Computed values

Calculations on Cd2ZnSe3 (Imm2) with Boltzmann equation in r²SCAN+rVV10 yield a coherence fraction κ_C/(κ_P + κ_C) at 300 K from r2SCAN BTE calculations of 1.94 %, a ratio of maximum to minimum directional lattice thermal conductivity at 300 K from the Boltzmann transport equation with the r2SCAN functional of 1.17, a lowest principal lattice thermal conductivity at 300 K from the phonon Boltzmann equation with r2SCAN force constants of 4.71 W/(m K), an average frequency-normalised phonon linewidth at 300 K (Boltzmann transport, r2SCAN) of 2.32 % and an average lattice thermal conductivity at 300 K (r2SCAN+rVV10) of 5.08 W/(m K). Measurements on Cd2ZnSe3 (alloy, P63mc) find a thermal conductivity of 2.449 W/(m K) (295 K, photopyroelectric diffusivity and effusivity).
With r2SCAN, we obtain for KLiZnO2 (C2/m) a volume per atom of 12.7 A^3/atom.
Calculations on AgZn2GaSe4 (I-42m) with DD-r²SCANH with spin-orbit coupling yield a theoretical VBM–CBM gap of 2.02 eV.
With r²SCAN+U, we obtain for Mn3(AsO4)2 (P21/c) a bulk elastic modulus of 80 GPa.